* TaIr3O8 (space group Cmmm), -2.25% uniaxial strain along [001], other dimensions held: SevenNet-l3i5 (machine-learned potential) energy relative to the unstrained cell 8.041 meV/atom, uniaxial stress, positive in tension -10.16 GPa
* boron antimonide (BSb), free-standing 2D crystal: HSE06@PBE ionization energy 4.7 eV
* CoSBr (space group Pmmn): vdW-DF formation energy -0.6 eV/atom
* Hf3ZrO8 (space group P-4m2), +1.2% biaxial strain in the (001) plane: DFT (LDA) mean electron effective mass 0.83 m_e
* IrRhO$_4$ (space group Cmmm, No. 65): MACE-MPA-0 (machine-learned potential) (remark: without LO-TO splitting) highest zone-center phonon frequency 631 cm-1
* AlBNAs (space group P-6m2, No. 187), constrained to the AlBNP lattice: PBE+D3(BJ) mean distance to the nearest neighbour 1.825 Å, mean distance from the As site to its 3 nearest neighbours 1.825 Å
* Sn$_2$CdMgO$_6$ (space group R3, No. 146): SevenNet-l3i5 (machine-learned potential) lowest optical phonon at the zone centre (negative if imaginary) 110.0 cm⁻¹
* MnKSb (space group P4/nmm, No. 129): DFT-PBEsol shear modulus (Hill average) 16.67 GPa, Young's modulus (Hill average) 41.42 GPa, largest spin moment on one atom 3.754 μB, Poisson's ratio (Hill average) 0.242, longitudinal speed of sound in a polycrystal 3.348 km/s; vs experiment: ordered moment = 4.1 μB (powder, for Mn, 11 K, neutron diffraction)
* ordered Ge$_{0.5}$Sn$_{0.5}$O$_2$ (space group P-42$_1$m, No. 113): DFT-PBE formation energy -1.4 eV/atom
* ZrCl4 (space group P2/c), +0.75% shear strain between [010] and [001]: PBE+D3(BJ) mean distance to the nearest neighbour 2.395 Å, shortest distance from Zr to its first shell of neighbours 2.325 Å, longest distance from Zr to its first shell of neighbours 2.681 Å
* Cd2HgSTe2 (space group Imm2), +1.6% uniaxial strain along [001]: Stillinger-Weber (force field) energy relative to the unstrained cell 1.046 meV/atom, uniaxial stress, positive in tension 0.691 GPa
* Fe2PtPdNi4 (space group Amm2): PET-OMat-S (machine-learned potential) (remark: without LO-TO splitting) highest zone-center phonon frequency 256 cm-1
* PbAu$_2$ (space group Fd-3m, No. 227): DFT-PBEsol volume 21 Å³/atom; vs experiment: volume = 20.75 Å³/atom (diffraction)
* ordered W$_{0.25}$Mo$_{0.75}$ (space group P4/mmm, No. 123): revTPSS density of states within about 0.2 eV of the Fermi level 0.533 states/eV per atom, mean Fermi velocity 5.026 10⁵ m/s
* Zr$_2$As$_3$Se (space group P4mm, No. 99): PET-MAD-S 1.6 (machine-learned potential) volume 20 Å³/atom
* K$_2$SiBrI$_5$ (space group I4mm, No. 107): MACE-MPA-0 (machine-learned potential) formation energy -1.0 eV/atom
* Zn$_2$NiPd (space group P4/mmm, No. 123): TPSS density of states within about 0.2 eV of the Fermi level 0.422 states/eV per atom, mean Fermi velocity 5.855 10⁵ m/s
* wurtzite CdSe (space group P63mc), at 2 GPa: DFT-r2SCAN density 5.679 g/cm³, mean distance to the nearest neighbour 2.628 Å, mean distance from the Cd site to its 4 nearest neighbours 2.629 Å; vs experiment: CdSe (P63mc) at ambient pressure: density = 5.66 g/cm³
* CdMnTe2 (space group Cm), +1.5% shear strain between [100] and [010]: DFT-PBEsol (remark: doubtful) mean electron effective mass 1.21 m_e
* Al$_3$Ag (space group Cmmm, No. 65), constrained to the CuAl$_3$ lattice: DFT-PBE mean distance to the nearest neighbour 2.746 Å, mean distance from the Ag site to its 12 nearest neighbours 2.774 Å
* arsenic monoselenide (AsSe) (space group P-3m1, No. 164): PBE+D3(BJ) volume 22 Å³/atom; vs experiment: AsSe (P21/c): volume = 26.63 Å³/atom (diffraction)
* Ru2PtNiGe4 (space group Pm), -2% uniaxial strain along [100]: DFT-PBEsol lattice constant a 5.618 Å, lattice constant b 3.243 Å, lattice constant c 12.82 Å, density 10.61 g/cm³, mean distance to the nearest neighbour 2.425 Å, shortest distance from Pt to its first shell of neighbours 2.461 Å
* Mg2ZnO3 (space group P3m1), -2.4% biaxial strain in the (0001) plane: DFT-PBEsol hole mass (harmonic mean over directions) 0.989 m_e, energy relative to the unstrained cell 8.974 meV/atom, mean in-plane stress, positive in tension -5.098 GPa
* indium aluminum gallium oxide (In2AlGaO6) (space group Cm, #8), (001) plane strained biaxially by -0.75%: DFT-PBEsol volume 12 Å³/atom